Computed values

ZrSn2S4Se2 (Cm) (+0.75% biaxial strain in the (010) plane) was studied in rVV10, where its V/N equals 25.2 Å^3/atom.
Within HSE, tin cadmium sulfide (SnCdS₂) (P3m1) is found to have a V/N of 25.9 Å^3/atom.
intermetallic Ta₂Ag (P4/nmm) was studied in HISS+SOC, where its V/N equals 17.7 Å^3/atom.
Within PET-OMat-S (machine-learned potential), Lu4P3Sb (Cmmm) is found to have a V/N of 22.9 Å^3/atom.
AsTe (I4/mmm) was studied in r2SCAN-L, where its V/N equals 27.8 Å^3/atom.
Within HSE, indium gallium antimonide (In₂GaSb₃) (P3m1) is found to have a V/N of 32.9 Å^3/atom.
Zn₂SnSiAs₄ (I4̄2m) (under biaxial strain of +0.8% in the (001) plane) was studied in GGA-PBEsol, where its V/N equals 23.2 Å^3/atom.
Within r²SCAN, intermetallic NbVAu₂ (P4/mmm) (under biaxial strain of +0.75% in the (110) plane) is found to have a V/N of 16.4 Å^3/atom.
Within HSE, intermetallic WAl₂ (Cmcm) (pressure: 1.5 GPa) is found to have a V/N of 14.8 Å^3/atom.
Within GGA-PBEsol, intermetallic Sr₃Ag₂Zn (P2/m) is found to have a V/N of 28.2 Å^3/atom.
Within PET-MAD-S 1.6 (machine-learned potential), copper cadmium iodide (Cu₂CdI₄) (I4̄2m) is found to have a V/N of 32.9 Å^3/atom.
Within r2SCAN+rVV10, cadmium mercury zinc telluride (Cd₂HgZnTe₄) (Pmm2) is found to have a V/N of 32.9 Å^3/atom.
Within r²SCAN, Al₃As₂Sb (P3m1) (under biaxial strain of -1% in the (0001) plane) is found to have a V/N of 24.6 Å^3/atom.
Within LDA, KRbMgZn₂Se₄ (Cm) is found to have a V/N of 24.1 Å^3/atom.
SnGe2S5Te (P1) was studied in r2SCAN+D3(BJ), where its V/N equals 22.5 Å^3/atom.
Within r²SCAN, Zr3MoPt2Si3 (Amm2) is found to have a V/N of 16.5 Å^3/atom.
intermetallic AlZn₃ (R3̄m) was studied in HSE (remark: doubtful: it relaxed to a cell whose proportions differ from the given one's by over 8%), where its V/N equals 15.7 Å^3/atom.
CaTlSbBr₂Cl₄ (C2) (uniaxial strain ε = -1.5% along [001]) was studied in r²SCAN, where its V/N equals 33.9 Å^3/atom.
Within r²SCAN, Ag₂HgPbS₂Te₂ (Fmm2) is found to have a V/N of 29.9 Å^3/atom.
open-framework silicon (Si24) (under biaxial strain of +0.5% in the (010) plane) was studied in SCAN+rVV10, where its V/N equals 21.6 Å^3/atom. Measurements on unstrained Si (Fd-3m) find a volume of 20.02 Å³/atom (298 K, diffraction).
Within HSE, intermetallic TiIrCu (Cmcm) (pressure: 2.5 GPa) is found to have a V/N of 13.8 Å^3/atom.
YInSe2 (R-3m) was studied in SevenNet-l3i5 (machine-learned potential), where its V/N equals 29.8 Å^3/atom.
potassium rubidium gallium telluride (KRbGa₂Te₄) (I422) was studied in rSCAN, where its V/N equals 33.5 Å^3/atom.
Within MACE-MPA-0+D3(BJ) (machine-learned potential), MgGeN₂O₈ (C2/m) (remark: doubtful: it relaxed to a cell whose proportions differ from the given one's by over 8%) is found to have a V/N of 10.3 Å^3/atom.
Cs2GeP2 (Ibam) was studied in HSE, where its V/N equals 34.8 Å^3/atom.
In₂GaN₂As (P3m1) was studied in PET-OMAD-S (machine-learned potential), where its V/N equals 17.5 Å^3/atom.
calcium tin oxide (Ca₆SnO₈) (Fm3̄m) was studied in PET-OMat-S+D3(BJ) (machine-learned potential), where its V/N equals 14.4 Å^3/atom.
rocksaline MgMoN₂ (uniaxial strain ε = +1% along [0001]) was studied in BEEF-vdW, where its V/N equals 9.9 Å^3/atom. Experiment gives unstrained MgMoN2 (P63/mmc) a volume of 9.68 Å³/atom (298 K, diffraction).
Within SevenNet-0 (machine-learned potential), magnesium cadmium mercury telluride (MgCdHg₄Te₆) (P3m1) is found to have a V/N of 36.4 Å^3/atom.
silicon carbide (SiC) (P6̄m2) (uniaxial strain ε = -1% along [112̄0]) was studied in rev-vdW-DF2, where its V/N equals 13.7 Å^3/atom. Experiment gives unstrained SiC (R3m) a volume of 10.35 Å³/atom (diffraction).
intermetallic Y₂ZnGa₃ (P3m1) was studied in r²SCAN, where its V/N equals 20.1 Å^3/atom.
Within PET-OMat-S (machine-learned potential), magnesium zinc tin arsenide (MgZn₃Sn₄As₈) (P1) is found to have a V/N of 26.9 Å^3/atom.